Calculated properties

- Ta-Mo compound TaMo [Fd-3m], on the lattice of WMo: rev-vdW-DF2 bulk elastic modulus 285 GPa
- Pt-Co-Ni-Al compound PtCo2Ni2Al5 [R3m]: PET-OMat-S (machine-learned potential) bulk elastic modulus 164 GPa
- GdCoGe3 [I4mm]: DFT-PBEsol bulk elastic modulus 110 GPa
- Ti-W-Mo-Co compound Ti2WMoCo8 [P3m1]: EAM (force field) bulk elastic modulus 174 GPa
- hafnium indium carbide Hf2In2C [R-3m]: PET-OMAD-S (machine-learned potential) bulk elastic modulus 103 GPa
- Co-Ni-Cu compound CoNiCu6 [P4/mmm]: EAM (force field) bulk elastic modulus 131 GPa
- TePCl [P3m1], on the lattice of TeAsCl: r²SCAN+D3(BJ) bulk elastic modulus 20 GPa
- cobalt boride Co5B2 [C2/c]: SevenNet-l3i5 (machine-learned potential) bulk elastic modulus 243 GPa
- indium manganese germanide InMnGe [P4/nmm]: PET-OMat-S (machine-learned potential) bulk elastic modulus 58 GPa
- Cd2Mg2SSe3 [P3m1]: PET-OMAD-S (machine-learned potential) bulk elastic modulus 51 GPa
- MoInO4 [Cmmm]: MACE-MPA-0 (machine-learned potential) bulk elastic modulus 176 GPa
- ZrCr4Co [P4/mmm]: SevenNet-l3i5 (machine-learned potential) bulk elastic modulus 203 GPa
- KHF2 [P63/mmc]: SevenNet-0 (machine-learned potential) bulk elastic modulus 19 GPa; vs observed: KHF2 (I4/mcm): bulk modulus 25.1 GPa (powder)
- Sr-Mg-Ag-Bi compound Sr3Mg2Ag2Bi4 [P-3m1]: PET-MAD-S 1.6 (machine-learned potential) bulk elastic modulus 37 GPa
- Se2O [C2]: PET-MAD-S 1.6+D3(BJ) (machine-learned potential) bulk elastic modulus 21 GPa
- Nb3ZnIn2 [P4/mmm]: DFT-PBEsol bulk elastic modulus 150 GPa
- strontium nitride iodide [R-3m]: PET-OMat-S (machine-learned potential) bulk elastic modulus 40 GPa
- Heusler NbNi2Sn: DFT-PBEsol bulk elastic modulus 192 GPa
- SrSn5Te6 [C2/m]: PET-OMat-S (machine-learned potential) bulk elastic modulus 36 GPa
- NiO2F [C2221]: DFT-r2SCAN bulk elastic modulus 117 GPa
- GdRu2GeSi [I4mm]: SevenNet-0 (machine-learned potential) bulk elastic modulus 130 GPa
- elemental iron [Fm-3m]: DFT-PBEsol (remark: doubtful) bulk elastic modulus 300 GPa; vs observed: Fe (Im-3m): bulk modulus 168.3 GPa (isothermal)
- Ni-Pd-In compound Ni2PdIn4 [R-3m]: DFT-PBEsol bulk elastic modulus 98 GPa
- Mg-Pt-In compound Mg3Pt2In2 [R-3m]: DFT-r2SCAN bulk elastic modulus 97 GPa
- SrZrSO6 [P312]: PET-OMat-S (machine-learned potential) bulk elastic modulus 101 GPa
- Sr-Cu compound SrCu [P63/mmc]: DFT-HSE06 bulk elastic modulus 23 GPa
- cesium magnesium cadmium germanide Cs4MgCdGe2 [C2/m], on the lattice of Cs4MgCdPb2: PET-MAD-S 1.6+D3(BJ) (machine-learned potential) bulk elastic modulus 5 GPa
- titanium tantalum vanadium germanide Ti2TaVGe2 [Immm]: DFT-r2SCAN bulk elastic modulus 160 GPa
- Sc-Cu-Al compound Sc2CuAl3 [P3m1], on the lattice of Sc2CuGa3: DFT-PBEsol bulk elastic modulus 104 GPa
- Be2Si2P3Sb [C2]: DFT-PBEsol bulk elastic modulus 87 GPa
- GeSn2S4Se2 [C2/m]: PET-MAD-S 1.6+D3(BJ) (machine-learned potential) bulk elastic modulus 38 GPa
- Ba-Sr-Pd compound BaSr3Pd [I4mm]: DFT-PBEsol bulk elastic modulus 16 GPa